We ran HSE06+D3 on orthorhombic InAsSe in Pnma, #62 and found that its calculated electronic band gap is 1.15 eV.

As measured, Ca2Nb2O7 (phase not stated) has a band gap of 4.3 eV (powder). We ran DFT-HSE06 on monoclinic Ca₂Nb₂O₇ (calcium pyroniobate) in P2₁/c, #14 and found that its calculated electronic band gap is 5.96 eV.

When triclinic PtSi₃P₂ in P1, #1 is calculated with DFT-HSE06, the calculated electronic band gap is 1.02 eV.

We ran DD-RSH-CAM with spin-orbit coupling on cubic Ga₇AlP₈ in F4̄3m, #216 and found that its calculated electronic band gap is 2.31 eV.

Measurements on Li2PdO3 (C2/m) find a band gap of 2.29 eV (UV-vis diffuse reflectance). We ran DFT-HSE06 on monoclinic Li₂PdO₃ in C2/m, #12 and found that its calculated electronic band gap is 3.20 eV.

When tetragonal BiIn₃Te₂ in I4/mmm, #139 is calculated with r²SCAN+rVV10, the calculated electronic band gap is 0.00 eV.

We ran DFT-HSE06 on rhombohedral BiGeTe₃ in R3̄, #148 and found that its calculated electronic band gap is 0.57 eV.

When trigonal ScGa₃₅Se₃₆ in P3m1, #156 is calculated with HSE06+D3, the calculated electronic band gap is 1.65 eV.

When Fe5Ni7 in P4/mmm is calculated with r²SCAN+rVV10, the calculated electronic band gap is 0.00 eV.

We ran DD-r²SCANH with spin-orbit coupling on orthorhombic MgZn₂S₃ in Cmc2₁, #36 and found that its calculated electronic band gap is 4.59 eV.

We ran DD-r²SCANH with spin-orbit coupling on orthorhombic Ca₃Zr₂O₇ in Cmcm, #63 and found that its calculated electronic band gap is 6.18 eV.

When cubic Y₂Co₂O₇ in Fd3̄m, #227 is calculated with DFT-r2SCAN, the calculated electronic band gap is 0.62 eV.

When orthorhombic Sc₆SiS₄ in Cmcm, #63 is calculated with DFT-HSE06, the calculated electronic band gap is 0.00 eV.

In experiments on SnTe (Fm-3m), the band gap is 0.3 eV (0 K). When cubic tin(II) telluride is calculated with optB86b-vdW, the calculated electronic band gap is 0.00 eV.

We ran r²SCAN+U on monoclinic Ca₂CoTeO₆ in P2₁/c, #14 and found that its calculated electronic band gap is 2.78 eV.

We ran DD-RSH-CAM with spin-orbit coupling on tetragonal AgHg₂AlSe₄ in I4̄2m, #121 and found that its calculated electronic band gap is 1.22 eV.

We ran DFT-HSE06 on rhombohedral Sr₃MoO₆ in R3̄, #148 and found that its calculated electronic band gap is 3.75 eV.

We ran DFT-HSE06 on tetragonal CuGaSiSe₄ in I4̄, #82 and found that its calculated electronic band gap is 2.66 eV.

We ran DFT-HSE06 on rhombohedral Cs₆SeI₄ in R3̄c, #167 and found that its calculated electronic band gap is 2.77 eV.

When triclinic Ba₁₅FeP₄₈ in P1, #1 is calculated with DFT-HSE06, the calculated electronic band gap is 1.59 eV.

We ran HSEsol on monoclinic In₁₅SbTe₈Se₁₆ in Cm, #8 and found that its calculated electronic band gap is 1.83 eV.

In experiments on GeSe (orthorhombic, Pnma), the band gap is 1.16 eV. When GeSe in Cmcm is calculated with DFT-HSE06, the calculated electronic band gap is 0.00 eV.

When orthorhombic CaInI₃ in Cmcm, #63 is calculated with G0W0 with spin-orbit coupling, the calculated electronic band gap is 4.40 eV.

When Cu2ZnSnSe4 (I-4) is measured, the band gap is 1.05 eV (single crystal, electrolyte electroreflectance). When kesterite CZTSe is calculated with DFT-r2SCAN (remark: without spin-orbit coupling), the calculated electronic band gap is 0.06 eV.

We ran an optimally tuned hybrid with spin-orbit coupling on orthorhombic YInTe₃ in Ama2, #40 and found that its calculated electronic band gap is 1.59 eV.

In the lab, BaHf0.5Ti0.5O3 (alloy, amorphous) shows an optical gap of 4.6 eV (film, spectroscopic ellipsometry). We ran DFT-HSE06 on Ba2HfTiO6 in Fm-3m and found that its calculated electronic band gap is 3.99 eV.

We ran DD-r²SCANH with spin-orbit coupling on triclinic Bi(N₃)₃ (bismuth triazide) in P1̄, #2 and found that its calculated electronic band gap is 3.28 eV.

We ran r²SCAN0 on cubic LuHf₇O₁₆ in Fm3̄m, #225 and found that its calculated electronic band gap is 0.00 eV.

When rhombohedral BiAl₅₃N₅₄ in R3, #146 is calculated with DFT-HSE06, the calculated electronic band gap is 3.18 eV.

We ran DFT-HSE06 on LiTlLaTe4 in P4/nmm and found that its calculated electronic band gap is 0.00 eV.

When ZnSe0.5Te0.5 (alloy, F-43m) is measured, the band gap is 2.12 eV. We ran HSE06 with spin-orbit coupling on tetragonal Zn₂TeSe in P4̄m2, #115 and found that its calculated electronic band gap is 1.73 eV.

When triclinic Ba₁₆Al₃₁BO₆₄ in P1, #1 is calculated with DFT-HSE06, the calculated electronic band gap is 5.65 eV.